Formula; Space group; System; Theory; Calculated electronic band gap [eV]; experiment
MgZn2O3; P63mc; -; HSE06@PBE; 3.1; MgZn2O3 (alloy, P63mc): band gap = 3.99 eV (film, optical transmission)
ordered In0.125Ga0.875Te; P3m1; -; DFT-LDA; 0.2; -
TaW2ReSe8; Pmm2; +1.6% strain along the [001] axis, no transverse cell relaxation; GGA-PBE; 0.0; -
Sc2P2SeS3Te2; -; two-dimensional (2D) nanosheet; HSE; 1.5; -
WNbS2Te2; -; two-dimensional (2D) nanosheet; GGA-PBE; 0.0; -
ordered Hf0.5Zr0.5O2; P-4m2; under biaxial strain of +3.6% in the (001) plane, other dimensions fixed; GGA-PBE; 3.7; -
RuNiAl3; I4mm; at 7.5 GPa; PW91; 0.0; -
cubic perovskite PbTiO3; -; -; GGA-PBE; 1.6; -